[MGGAC] Ti₃MnFe₂ [P4/mmm, No. 123]: magnetic moment per atom = 0.10 μB per atom
[DFT-PBEsol] Zn₃In₂O₆ [R3m, No. 160]: ΔHf = -1.47 eV/atom
[PET-OMat-S+D3(BJ) (machine-learned potential)] HfSnPtSe6 [R3], +1.2% biaxial strain in the (0001) plane: mean atomic volume = 23.8 Å^3/atom
[DFT-PBEsol] MgCd₃SeTe₃ [Pmm2, No. 25]: transverse acoustic velocity vT in polycrystalline form = 1.617 km/s, elastic Debye temperature θD = 170.2 K
[DFT-r2SCAN] InGaNAs [R3m]: mean atomic volume = 19.1 Å^3/atom
[PET-MAD-S 1.6 (machine-learned potential)] FrCsBr₂Cl₂ [P1̄, No. 2]: Voigt–Reuss–Hill shear modulus = 8.18 GPa, Hill Young's modulus EH = 20.38 GPa, maximum phonon frequency at Γ (simulation cell) = 249.8 1/cm, enthalpy of mixing ΔH_mix from the C2/m end members FrBrCl and CsBrCl = -19.13 meV per atom, νH = 0.246, polycrystalline P-wave velocity = 2.486 km/s
[HSEsol] AgLa2Y [P4/mmm]: DOS within ~0.2 eV of EF = 0.975 states/eV per atom
[PBEsol0+SOC] LiCa₂AgCl₆ [R3, No. 146]: calculated min. direct gap = 5.864 eV
[HSEsol] Ga₄BAs₅ [I4̄m2, No. 119]: calculated min. direct gap = 1.205 eV
[WC] LaCuO3 [R-3c], +1.2% uniaxial strain along [11-20]: mean atomic volume = 11.4 Å^3/atom; vs expt.: unstrained LaCuO3 (R-3c): volume 11.54 Å³/atom (diffraction)
[PET-OMAD-S (machine-learned potential)] Ga₂AlBP₄ [R3m, No. 160]: mean atomic volume = 17.9 Å^3/atom
[DFT-r2SCAN] Sc₃SiO [Pm3̄m, No. 221]: mean atomic volume = 15.9 Å^3/atom
[DFT-PBEsol] ScSi2NbO8 [I-4]: long-wavelength index of refraction (isotropic average) = 2.268, Δn (ne − no) = -0.050
[MS0] ScTi₂RuN [I4/mcm, No. 140]: mean atomic volume = 14.4 Å^3/atom
[DFT-r2SCAN] Rb₂CdF₂I₂ [I4/mmm, No. 139], -1% isotropic strain within the (001) plane: εzz (z normal to the (001) plane) = 0.601 %
[DFT-HSE06] Al₄SiC₄ [P6₃mc, No. 186], uniaxial [11̄00] strain of +3%: mean atomic volume = 11.4 Å^3/atom; vs expt.: unstrained Al4SiC4 (P63mc): volume 11.20 Å³/atom (298 K, diffraction)
[PET-OMat-S (machine-learned potential)] K₂LiTlI₄ [P2/m, No. 10]: Voigt–Reuss–Hill shear modulus = 5.70 GPa, Hill Young's modulus EH = 14.53 GPa, νH = 0.275, polycrystalline P-wave velocity = 2.151 km/s, transverse acoustic velocity vT in polycrystalline form = 1.198 km/s, elastic Debye temperature θD = 114.6 K
[DFT-HSE06] Li₂BaTiO₄ [I4̄2m, No. 121]: calculated band gap = 6.12 eV
[mBEEF] RbLi₂SbBr₆ [R3̄, No. 148], -1.6% isotropic strain within the (0001) plane: calculated band gap = 3.33 eV
[r2SCAN+D3(BJ)] BiSb₃Se₂Te₄ [Pm, No. 6]: ΔHf = -0.23 eV/atom
[DFT-HSE06] ordered Ba₀.₂₅Sr₀.₇₅S [Cmmm, No. 65]: min. optical phonon freq. at Γ (imag. as negative) = 77.66 1/cm
[DFT (LDA)] InAlZn2 [P4/mmm]: DOS within ~0.2 eV of EF = 0.328 states/eV per atom
[DFT-r2SCAN] Cu2ZnSiS2Te2 [C2], +1.5% biaxial strain in the (001) plane: mean atomic volume = 22.2 Å^3/atom
[DFT-PBEsol] Cd₄SSeTe₂ [Cm, No. 8]: Voigt–Reuss–Hill shear modulus = 14.64 GPa, Hill Young's modulus EH = 39.80 GPa, νH = 0.359, polycrystalline P-wave velocity = 3.439 km/s, transverse acoustic velocity vT in polycrystalline form = 1.614 km/s, elastic Debye temperature θD = 173.8 K
[DFT-PBEsol] BaSrHgAs₂ [Cmc2₁, No. 36], lattice parameters set to BaSrHgP₂ values: min. optical phonon freq. at Γ (imag. as negative) = 54.08 1/cm
[DFT-HSE06] CuBi2VO6 [C2/m] (remark: doubtful: a missing or small moment may come from starting with too little spin, or none): calculated band gap = 0.97 eV
[DFT-r2SCAN] AgCd₂GaSe₂S₂ [Fmm2, No. 42]: mean atomic volume = 25.1 Å^3/atom
[r2SCAN+rVV10] Zr₃IrCu₂Zn₃ [P6̄2m, No. 189]: DOS within ~0.2 eV of EF = 0.685 states/eV per atom
[DFT-r2SCAN] MoFeCoPb [F-43m]: magnetic moment per atom = 0.76 μB per atom
[PBEsol+SOC] Cs2KAgF6 [Fm-3m] (remark: doubtful: a missing or small moment may come from starting with too little spin, or none): DOS within ~0.2 eV of EF = 1.036 states/eV per atom
[DFT-r2SCAN] BaPtCuGe₂ [I4̄m2, No. 119]: ΔHf = -0.56 eV/atom
[AM05] Ti₃AlCo₄ [Im3̄m, No. 229]: DOS within ~0.4 eV of EF = 0.977 states/eV per atom, spin polarization P close to the Fermi level = 15.15 %, largest single-site spin moment (m_max) = 0.578 μ_B